Calculations on TiAg2 in I4/mmm with PBEsol+DMFT yield a largest lasting moment of a d shell in the paramagnet of 0.612 μB, a largest instantaneous moment of a d shell of 1.777 μB and a mass enhancement of the quasiparticles of 1.714.
Calculations on CsRb2MgBr5 in Immm, no. 71 (+1.5% isotropic strain within the (100) plane) with mBEEF yield a volume of 39.0 Å³/atom.
With r2SCAN+SOC, we obtain for IrPt4 in I4/m, no. 87 a density of states within about 0.2 eV of the Fermi level of 1.455 states/eV per atom.
Calculations on RbTlS in P3m1, no. 156 with LDA yield a theoretical smallest direct gap of 1.533 eV.
With HSE06, we obtain for AlN in F-43m, no. 216 ([110]–[001] shear strain: +1.12%) a theoretical smallest direct gap of 5.520 eV. Experimentally, AlN (F-43m) has a smallest direct gap of 5.93 eV (film, spectroscopic ellipsometry).
With r2SCAN, we obtain for TiO2(B) in C2/m (+1.5% uniaxial strain along [001], other dimensions held) (remark: without LO-TO splitting) a top optical phonon of 830 cm-1. Experimentally, TiO2 (C2/m) has a highest zone-centre phonon of 857 cm⁻¹ (nanostructure, Raman spectroscopy).
With PET-OMat-S (machine-learned potential), we obtain for Fe8Co2AlSn in I4/mmm a bulk modulus of 115 GPa.
With vdW-DF3-opt2, we obtain for Na2Pt3Se4 in Fmmm, no. 69 (remark: doubtful: it relaxed to a cell whose proportions differ from the given one's by over 8%) a density of states within about 0.2 eV of the Fermi level of 0.179 states/eV per atom.
With SevenNet-0 (machine-learned potential), we obtain for HfTiN2O in I4mm, no. 107 a volume of 15.9 Å³/atom.
With AM05, we obtain for Zr3TiO8 in P-43m, no. 215 (+1.6% isotropic strain within the (001) plane) an energy relative to the unstrained cell of 6.669 meV/atom and a mean in-plane stress, positive in tension of 6.351 GPa.
Calculations on Si2N2O in Cmc21, no. 36 (+1.6% biaxial strain parallel to (100), zero out-of-plane strain) with HSE06 yield a theoretical smallest direct gap of 6.360 eV.
With PET-OMat-S (machine-learned potential), we obtain for In2BP2Sb in P3m1, no. 156 an energy of formation of 0.33 eV/atom.